tetragonal SrCa₂F₆ [I4/mmm, No. 139] by r2SCAN+D3(BJ) → static dielectric constant 7.0
layered hexagonal scandium nitride by DFT-PBEsol (remark: doubtful) → static dielectric constant 33.1 [experiment: ScN (Fm-3m): static permittivity = 29.5 (film, spectroscopic ellipsometry)]
Mg2SSe [P-4m2], +2% biaxial strain in the (001) plane, other dimensions held by DFT-PBEsol → static dielectric constant 7.3
In2GaAlO6 [P-6m2], +1% biaxial strain in the (0001) plane, other dimensions held by DFT-PBE → static dielectric constant 12.5